AuPtO₂ in P2/m, -3% strain applied along the [001] axis
functional: DFT-r2SCAN
lattice constant a: 6.086 Å
lattice constant b: 3.119 Å
lattice constant c: 6.033 Å
density: 12.47 g/cm³
mean distance to the nearest neighbour: 2.090 Å
shortest distance from Au to its first shell of neighbours: 1.992 Å

Sc4AsS4 in C2/m, +4.5% uniaxial strain along [100]
functional: DFT-r2SCAN
lattice constant a: 13.00 Å
lattice constant b: 3.688 Å
lattice constant c: 9.218 Å
density: 3.373 g/cm³
mean distance to the nearest neighbour: 2.592 Å
shortest distance from Sc to its first shell of neighbours: 2.536 Å

MoTiGe in Pnma, pressure: 5 GPa
functional: DFT-r2SCAN
lattice constant a: 6.733 Å
lattice constant b: 3.361 Å
lattice constant c: 8.168 Å
density: 7.777 g/cm³
mean distance to the nearest neighbour: 2.546 Å
shortest distance from Ti to its first shell of neighbours: 2.618 Å

Pt₅IrMo₂ in Amm2, -1% equibiaxial strain in (001)
functional: DFT-r2SCAN
lattice constant a: 4.540 Å
lattice constant b: 5.445 Å
lattice constant c: 9.704 Å
density: 18.82 g/cm³
mean distance to the nearest neighbour: 2.693 Å
shortest distance from Mo to its first shell of neighbours: 2.719 Å

In₄Au₅AgSb₄ in P-1, +0.5% equibiaxial strain in (100)
functional: DFT-r2SCAN
lattice constant a: 6.844 Å
lattice constant b: 6.904 Å
lattice constant c: 8.276 Å
density: 9.975 g/cm³
mean distance to the nearest neighbour: 2.754 Å
shortest distance from In to its first shell of neighbours: 2.776 Å

HgZn₃Mg₆S₂Te₈ in Cm, +2% equibiaxial strain in (100)
functional: DFT-HSE06
lattice constant a: 35.84 Å
lattice constant b: 4.491 Å
lattice constant c: 7.779 Å
density: 4.332 g/cm³
mean distance to the nearest neighbour: 2.650 Å
shortest distance from Mg to its first shell of neighbours: 2.397 Å

Cd₂Na₂RbCsO₄ in C2, +1.2% equibiaxial strain in (001)
functional: DFT-r2SCAN
lattice constant a: 7.353 Å
lattice constant b: 10.41 Å
lattice constant c: 6.118 Å
density: 4.884 g/cm³
mean distance to the nearest neighbour: 2.416 Å
shortest distance from Cd to its first shell of neighbours: 2.223 Å

C₃H₁₂GaN in R3m
functional: HSE06+D3
lattice constant a: 9.113 Å
lattice constant c: 6.623 Å
density: 1.379 g/cm³
mean distance to the nearest neighbour: 1.225 Å
shortest distance from H to its first shell of neighbours: 1.090 Å
longest distance from H to its first shell of neighbours: 1.566 Å
observed: a = 9.297, c = 6.665 Å (150 K, diffraction)